DFT results

SrCaAgMg (space group No. 6), 1/1 superlattice by PBEsol → atomic volume 31.3 Å³/atom
HfTiGe<sub>2</sub>O<sub>8</sub> (space group No. 82), 1/1 superlattice by TASK (remark: doubtful) → electron band mass 7.83 m_e
Nb<sub>2</sub>Ta<sub>2</sub>Co<sub>6</sub>AgIr (space group No. 160), 1/1 superlattice by MACE-MPA-0 (machine-learned potential) → elastic stiffness constant C<sub>44</sub> 71.02 GPa, Poisson's ratio (Hill) 0.341, longitudinal acoustic velocity (polycrystalline average) 5.201 km/s, transverse wave speed c<sub>T</sub> in a polycrystalline solid 2.557 km/s, θ<sub>D</sub> from the mean sound velocity 357.1 K
D019 trititanium aluminide by PET-OMAD-S (machine-learned potential) → atomic volume 16.1 Å³/atom [expt.: volume 16.72 Å³/atom (300 K, diffraction)]